According to r2SCAN+rVV10, Sn4As3 (R3m) has a plasma frequency along a of 3.86 eV, a plasma frequency along b of 3.86 eV, a plasma frequency along c of 4.89 eV and a highest plasma frequency of any direction of 4.89 eV.
In the lab, Ba2OTe (P4/nmm) shows a volume of 31.49 Å³/atom (200 K, diffraction). At the DFT-r2SCAN level, Ba2OTe (P4/nmm) shows a volume of 37.1 Å³ per atom.
At the mBJ level, CdCs2GeTe4 (I-42m) shows a calculated excess of the least direct gap over the band gap in mBJ of 0.37 eV.
According to DFT-HSE06, Sc4Y3LaO12 (Pm) has a calculated band gap of 6.15 eV.
According to PBE0, ZrAg2F7 (C2/c) (remark: the magnetic order is undecided) has a largest atomic moment of 0.33 μB and a magnetisation of 0.08 T.
According to DFT-PBEsol, Cd2La (P6/mmm) has a bulk modulus of 53 GPa.
At the Boltzmann equation in r2SCAN+U level, NiV2O6 (P-1) shows a share of the lattice thermal conductivity that is tunnelling between modes at 300 K by the Boltzmann equation in r2SCAN+U of 9.20 % and a mean width of the phonons, as a share of their frequency, at 300 K by the Boltzmann equation in r2SCAN+U of 1.66 %.
At the DFT-r2SCAN level, Li2PdAl (F-43m) shows a bulk modulus of 73 GPa.
At the r2SCAN+rVV10 level, In2GeSe (I-42d) shows a density of 5.42 g/cm³, an energy above competing phases of 13 meV/atom and a cohesive energy of 3.32 eV/atom.
At the r2SCAN+rVV10 level, the (13-3) Ga5As3S3 surface (Cm) shows a surface energy of 0.83 J/m².
At the DFT-r2SCAN level, V5Nb (P-3m1) shows a formation energy of 0.00 eV per atom.
According to r2SCAN+rVV10, Y3As2Te (P-3m1) has a calculated band gap of 0.00 eV.
At the HSE06 with spin-orbit coupling level, NbCu3O4 (I-42m) shows a spin splitting at the conduction edge in HSE06 of 0.000 meV, a band gap with spin-orbit coupling in HSE06 of 1.35 eV, a spin splitting at the valence edge in HSE06 of 17 meV, a linear coefficient of the conduction edge's spin splitting in HSE06 of 0.00 eV Å, an excess of the least direct gap over the band gap with spin-orbit coupling in HSE06 of 0.06 eV and a valley splitting of the valence edge in HSE06 of 16.6 meV.
At the phonons alone in r2SCAN, at 300 K level, L12 AlCu3 shows a mean free path of electrons at 300 K in r2SCAN, with any correction for spin-orbit coupling of 18.6 nm and a phonon-limited resistivity at 300 K in r2SCAN, with any correction for spin-orbit coupling of 3.99 μΩ cm.
According to ensemble Monte Carlo (on r2SCAN's valleys corrected by HSE06), 3R-GaAgO2 (remark: still rising where the simulation ends) has a maximum drift velocity of electrons of 2.54 10⁷ cm/s.
According to DFT-r2SCAN, the (21-1) Mo2WO6 surface (P21/c) has a work function of 4.06 eV.